Computed values

formula  space group  case  theory  remark  result  experiment
Ag2TeO3  P21/c  (001) surface, 7.2 Å film  PBEsol  -  surface energy 0.42 J/m2  -
YLa4Mg3  #123  -  HSE06  -  density of states within about 0.2 eV of the Fermi level 1.016 states/eV per atom  -
InScSe2 (11-20) surface  #160  film thickness 7.6 Å  HISS+SOC  -  computed smallest direct gap 1.583 eV  -
InAu5Ge  #123  tin on the indium site (SnIn), substitution level 1/4  SG4  doubtful: it includes the strain energy of another functional's geometry  substitution energy 0.19 eV  -
tetragonal SrTiO3  I4/mcm  As substituting for O (6-fold site), 1 in 24  HSE06  -  computed widest gap near the Fermi level 0.979 eV; computed gap between filled and empty levels 0.000 eV; net spin moment of the cell 1 μB; largest spin moment on one atom 0.424 μB  undoped SrTiO3 (perovskite, I4/mcm): band gap 3.26 eV (single crystal, 3 K, optical absorption)
NiCoFeB3  #8  neutral boron vacancy (VB) (site 4 of 6), supercell of 36 atoms  r²SCAN  doubtful  mean outward shift of the defect site's first shell of neighbours -0.011 Å; largest shift of a host atom 0.062 Å  -
Rb2LiIrH6  P-3m1  (11-20) surface, 5.9 Å film  TASK  -  ionization energy 3.65 eV  -
LaSrGe4 (100) surface  #119  film thickness 4.5 Å  PBEsol  -  computed band gap 0.00 eV  -